Computed values

Task: estimate the DFT-LDA result for monoclinic ordered GaP0.4As0.4Sb0.2 (#8) (+1% isotropic strain within the (001) plane).
Answer: calculated smallest direct gap 0.364 eV

Task: estimate the GFN1-xTB (tight binding) result for GaB3N2P2 (Imm2) (+0.8% biaxial strain in the (010) plane).
Answer: calculated smallest direct gap 1.317 eV

Task: estimate the HSE06 hybrid DFT result for monoclinic AsLiSe2 (#12) (C2/m starting geometry).
Answer: calculated smallest direct gap 0.304 eV
As measured, AsLiSe2 (Cc) has a band gap of 1.11 eV (powder).

Task: estimate the DFT-LDA result for anti-Ruddlesden–Popper Bi2Ca4O.
Answer: calculated smallest direct gap 1.055 eV

Q: What does LDA (VWN) give for trigonal Cd3S2Se2Sn (#156)?
A: The calculated smallest direct gap is 0.669 eV.

Q: What does HSE06@PBE give for trigonal InNO4 (#154) (ε = -3% along [11-20], all other strain components zero)?
A: The calculated smallest direct gap is 3.896 eV.

Q: What does HSE03 give for tetragonal NbO4Sc (#115)?
A: The calculated smallest direct gap is 3.348 eV.
In the lab, NbO4Sc (monoclinic wolframite-type, P2/c) shows a band gap of 4.8 eV (powder, UV-vis diffuse reflectance).

Task: estimate the HSE06 hybrid DFT result for rhombohedral Sb2SnTe4 (#166).
Answer: calculated smallest direct gap 0.287 eV

Q: What does GW (G0W0@LDA) give for cubic PtSiZr (#216) (-0.5% isotropic strain within the (001) plane)?
A: The calculated smallest direct gap is 2.482 eV.

Task: estimate the HSE06 hybrid DFT result for γ-Si3N4 (Fd-3m).
Answer: calculated smallest direct gap 4.709 eV
Measurements on it find a band gap of 4.8 eV (cubic spinel, powder, soft X-ray absorption and emission spectroscopy).

Q: What does DFT (PBE) give for CuAu-ordered Ga0.5In0.5P?
A: The calculated smallest direct gap is 0.995 eV.
Measurements on Ga0.5In0.5P (alloy, F-43m) find a band gap of 1.9 eV (298 K, direct, random alloy (disordered Ga/In)).

Q: What does PBE0 give for tetragonal ordered InP0.5Sb0.5 (#115)?
A: The calculated smallest direct gap is 0.845 eV.

Task: estimate the HSE06@PBE result for orthorhombic ordered Sn0.5Ge0.5O2 (#65) (uniaxially strained by +0.8% along [100]).
Answer: calculated smallest direct gap 2.290 eV

Q: What does HSE06 hybrid DFT give for monoclinic ordered Sn0.25Ge0.75Se (#6) (uniaxially strained by -3.6% along [010])?
A: The calculated smallest direct gap is 1.263 eV.

Task: estimate the PW91 result for HfZrO4 (P-4m2) (+1.5% biaxial strain in the (001) plane).
Answer: calculated smallest direct gap 4.072 eV

Task: estimate the r2SCAN meta-GGA result for tetragonal O6Pb2ScTa (#123) (pressurized to 2 GPa).
Answer: calculated smallest direct gap 2.422 eV